Simulation summary

r2SCAN run on Cs2Te3 [Cmc21, no. 36] finished: volume = 47.0 Å³ per atom
r2SCAN run on Li2Ga2Al [R-3m] finished: volume = 16.0 Å³ per atom
r2SCAN run on Pd2AuHg [I4/mmm, no. 139] finished: volume = 16.8 Å³ per atom
PBE run on ThHfSn [I4/mmm, no. 139] finished: volume = 27.3 Å³ per atom
r2SCAN run on BaCd4As3 [R-3m, no. 166] finished: volume = 26.6 Å³ per atom
r2SCAN run on Be2SiS4 [I-4, no. 82] finished: volume = 16.9 Å³ per atom
r2SCAN+rVV10 run on Rb3BiO4 [Pmn21] finished: volume = 22.8 Å³ per atom
r2SCAN+rVV10 run on LiVMo3O12 [Pm] finished: volume = 12.4 Å³ per atom
PBE run on BaAu2Bi2 [P21/m, no. 11] finished: volume = 29.7 Å³ per atom
r2SCAN+D4 run on Y2(CN2)3 [C2/m, no. 12] finished: volume = 12.6 Å³ per atom
r2SCAN run on Ba2TiOF6 [Cc] finished: volume = 15.4 Å³ per atom [expt.: volume = 15.49 Å³/atom (diffraction)]
r2SCAN+rVV10 run on Y2Cl3 [C2/m, no. 12] finished: volume = 25.6 Å³ per atom
r2SCAN run on TcP [Pnma, no. 62] finished: volume = 13.5 Å³ per atom
r2SCAN run on ThCl [R-3m, no. 166] finished: volume = 32.6 Å³ per atom
r2SCAN run on BaCuSbSe3 [Ama2, no. 40] finished: volume = 26.4 Å³ per atom
r2SCAN run on Ti(SeO3)2 [P21/c] finished: volume = 14.1 Å³ per atom [expt.: volume = 13.75 Å³/atom (diffraction)]
r2SCAN run on LaNi2RuB2 [Cmmm, no. 65] finished: volume = 12.2 Å³ per atom
r2SCAN run on antiperovskite La3InO [Pm-3m] finished: volume = 26.3 Å³ per atom
r2SCAN run on PbTiO3 [R3m, no. 160] finished: volume = 12.5 Å³ per atom [expt.: PbTiO3 (P4mm): volume = 12.68 Å³/atom (298 K, diffraction)]
r2SCAN run on LiSc2NiC4 [Immm, no. 71] finished: volume = 10.6 Å³ per atom
r2SCAN run on Na3SrW4O7N5 [P1, no. 1] finished: volume = 12.0 Å³ per atom
HSE06+D3 run on elpasolite Cs2AgSbCl6 finished: volume = 29.8 Å³ per atom [expt.: volume = 30.32 Å³/atom (213 K, diffraction)]
r2SCAN run on DyPd3Be2 [P6/mmm, no. 191] finished: volume = 14.8 Å³ per atom
r2SCAN+rVV10 run on 1T-Ta2CS2 [P-3m1, no. 164] finished: volume = 16.0 Å³ per atom